a photodiode's simulation (drift-diffusion, with HSE06's gap and AMSET on r²SCAN's bands) predicts that MgZn2Se3 (space group Cc) (remark: for evenly absorbed light, since the calculation absorbs none) has a photodetector bandwidth of 12.99 GHz and a photocurrent density at saturation of 3234.5 A/cm².

DFT (r2SCAN) predicts that the (100) facet of tetragonal CuHg$_2$BSe$_4$ (space group I$\bar{4}$) has a surface formation energy of 0.28 J m⁻².

r²SCAN+U predicts that triclinic CuMn$_2$(PO$_4$)$_2$ (space group P$\bar{1}$) has a formation energy per atom of -2.23 eV/atom.

DFT (r2SCAN) predicts that the (011) facet of monoclinic Ca$_2$P$_2$Se$_6$ (space group P2$_1$/c) has a surface formation energy of 0.23 J m⁻².

phonons alone in r²SCAN, at 300 K predicts that antiperovskite Ho$_3$InN has a conduction-electron mean free path at room temperature calculated with r2SCAN plus any correction for spin-orbit interaction of 9.8 nm and a ρ$_{ph}$(300 K) of 24.15 micro-ohm cm.

DFT (r2SCAN) gives orthorhombic Hf(SO$_4$)$_2$ (space group Pnma) a theoretical density of 4.82 g/cc, a ΔE vs. competing phases of -108 meV atom⁻¹ and a cohesive energy E$_c$ of 5.24 eV/atom.

DFT (r2SCAN) predicts that hexagonal CaNi$_2$Cu$_3$ (space group P6/mmm) has a mean imaginary relative permittivity ε″ due to interband transitions in the 800–2500 nm range of 36.3, a ⟨σ$_{abs}$⟩/V over the 700–1350 nm band for a small sphere in H₂O of 6.1 μm² per μm³ and a ⟨σ$_{abs}$⟩/V over the 400–700 nm band for a small sphere in H₂O of 16.8 μm² per μm³.

DFT (r2SCAN) gives orthorhombic La$_3$Mg$_4$Si$_4$ (space group Immm) a CIELAB a* − b* of 2.9.

Measurements on ErFe3(BO3)4 (R32) find a volume of 10.03 Å³/atom (296 K, diffraction). r²SCAN+U gives ErFe3(BO3)4 (space group R32) a cell volume per atom of 9.9 A^3/atom.

DFT (r2SCAN) predicts that tetragonal LiSc$_4$Ni$_3$ (space group I4/mmm) has a theoretical bandgap of 0.00 eV.

r²SCAN+rVV10 gives the (0001) facet of rhombohedral RhTh$_2$Br$_2$ (space group R$\bar{3}$m) a work function of 4.30 eV.

DFT (r2SCAN) predicts that orthorhombic ScCrC$_2$ (space group Pmmn) has a theoretical density of 4.87 g/cc, a ΔE vs. competing phases of 20 meV atom⁻¹, a cohesive energy E$_c$ of 6.05 eV/atom and a density of states at the Fermi level of 0.18 per eV per atom.

AMSET without the carriers' screening of phonons (r²SCAN's bands fitted to HSE06's, with spin-orbit coupling) predicts that tetragonal Cu$_2$BeSiS$_4$ (space group I$\bar{4}$2m) has an n-type carrier mobility at 600 K computed with AMSET of 36 cm²/(V s), an n-type PF_max at 600 K calculated with AMSET of 27.9 μW/(cm K²), a Seebeck coefficient calculated with AMSET at 600 K and an electron concentration of 10¹⁹ cm⁻³ of -447 μV/K, a peak dimensionless figure of merit for electron carriers at 600 K with an assumed phonon thermal conductivity κ$_{ph}$ of 0.85, a second-best-axis μ$_n$ at 600 K computed with AMSET of 49 cm²/(V s) and a polar optical phonon scattering rate of electrons in the pure crystal at 600 K of 65.4 per ps.

full matrix elements in PBEsol, on HSE06's bands predicts that rhombohedral K$_3$Ag$_3$As$_2$ (space group R$\bar{3}$m) has a full-matrix-element electron mobility of 130 cm²/(V s).

HSEsol predicts that Cu2AlBS4 (space group I-4) has a cell volume per atom of 15.9 A^3/atom.

DFT (r2SCAN) gives BiInO3 (space group Pna21) a modulus of rigidity (G) of 48 GPa and a Young's modulus E of 126 GPa.

DFT (r2SCAN) gives the (2$\bar{1}$$\bar{1}$6) facet of rhombohedral Zn$_2$InSbO$_6$ (space group R3) (remark: may be polar) a surface formation energy of 1.47 J m⁻².

r²SCAN+U gives triclinic Hf$_2$MoO$_6$ (space group P$\bar{1}$) a thermal-conductivity-weighted median phonon mean free path Λ$_{50}$ at room temperature (Boltzmann transport, r2SCAN with Hubbard U) of 73.8 nm and a four-phonon contribution to the total scattering rate of heat-carrying phonons at room temperature (BTE, r2SCAN+U) of 2.3 %.

DFT (r2SCAN) predicts that the (010) facet of orthorhombic Ba$_2$ZnAs$_2$ (space group Ibam) has a surface formation energy of 0.36 J m⁻².

DFT (r2SCAN) gives Ca6N3I2Cl (space group P-3m1) a r2SCAN-calculated ε$_{inf}$ of 4.87.

DFT (r2SCAN) gives the (110) facet of monoclinic Be$_2$Si$_2$As$_3$P (space group C2) a surface formation energy of 1.13 J m⁻².

In experiments on Li2CO3 (C2/c), the formation enthalpy is -1215 kJ/mol (monoclinic, 298 K). hybrid DFT (HSE06) predicts that monoclinic Li$_2$CO$_3$ has a formation energy per atom of -1.98 eV/atom.

r²SCAN+rVV10 predicts that rhombohedral Na$_2$Ge(OH)$_6$ (space group R$\bar{3}$) has an ε(0) of 6.0.

hybrid DFT (HSE06) gives tetragonal Sr$_2$GeO$_4$ (space group I4/mmm) an electronic dielectric constant of 3.59, a min ω$_{opt}$(Γ) of 128 cm⁻¹ and a max. Gamma-point phonon frequency (incl. LO/TO splitting) of 689 cm⁻¹.

r²SCAN+rVV10 predicts that CdBi2 (space group Pnnm) has a theoretical bandgap of 0.00 eV.

DD-r²SCANH with spin-orbit coupling gives tetragonal MgGa$_2$SnN$_4$ (space group I$\bar{4}$2m) a DD-r²SCANH E$_g$(min. direct) − E$_g$(fundamental) of 0.00 eV.

hybrid DFT (HSE06) predicts that orthorhombic KCuSc$_2$Se$_4$ (space group Cmcm) has a theoretical bandgap of 1.50 eV.

Measurements on Sc2Si2O7 (C2/m) find a Young's modulus of 229 GPa (beta (type C), ceramic, 300 K, nanoindentation). r²SCAN+rVV10 gives thortveitite-type Sc$_2$Si$_2$O$_7$ a modulus of rigidity (G) of 78 GPa and a Young's modulus E of 204 GPa.

Boltzmann equation in r²SCAN predicts that rhombohedral Mg$_4$ZnSe$_5$ (space group R3m) has a coherence fraction κ$_C$/(κ$_P$ + κ$_C$) at room temperature from r2SCAN BTE calculations of 0.92 %, a ratio of largest to smallest principal lattice thermal conductivity at room temperature from the phonon Boltzmann equation at the r²SCAN level of 1.41, a lowest principal lattice thermal conductivity at room temperature from the phonon Boltzmann equation with r2SCAN force constants of 11.01 W m⁻¹ K⁻¹, an average frequency-normalised phonon linewidth at room temperature (Boltzmann transport, r2SCAN) of 0.81 % and an average κ$_L$ at room temperature (BTE, r2SCAN) of 14.02 W m⁻¹ K⁻¹.

DFT (r2SCAN) predicts that the (102) facet of tetragonal Cu$_2$GaBS$_4$ (space group I$\bar{4}$) has a surface formation energy of 0.54 J m⁻².

In experiments on Bi2O3 (P-421c), the band gap is 2.58 eV (β, tetragonal). hybrid DFT (HSE06) gives tetragonal Bi$_2$O$_3$ (space group P$\bar{4}$2$_1$c) a theoretical smallest direct gap of 2.54 eV.

Boltzmann equation in r²SCAN+rVV10, with Zn's mass set to 112.4 predicts that orthorhombic Cu$_2$ZnSiTe$_2$Se$_2$ (space group Fmm2) (temperature: 300, mass of: Zn, mass: 112.4) has a Tr(κ$_{ph}$)/3 at room temperature from the phonon Boltzmann equation at the r2SCAN level, with one atomic species assigned a different mass of 5.31 W m⁻¹ K⁻¹, a maximum directional κ$_L$ at room temperature from the r2SCAN phonon Boltzmann transport equation with one element's mass modified of 5.83 W m⁻¹ K⁻¹, a smallest principal component of the lattice thermal conductivity tensor at room temperature from the Boltzmann transport equation with r²SCAN and a modified mass for one element of 4.95 W m⁻¹ K⁻¹, a κ$_{lat}$ anisotropy ratio (max/min) at room temperature from the r2SCAN phonon BTE with mass substitution on a single element of 1.18, an orientationally averaged lattice thermal conductivity κ$_l$ at room temperature with monoisotopic elements and mass substitution on one species (Peierls–Boltzmann equation, r2SCAN) of 5.40 W m⁻¹ K⁻¹ and a r²SCAN BTE mode-averaged phonon linewidth normalized by frequency at room temperature with mass substitution on one element of 2.00 %.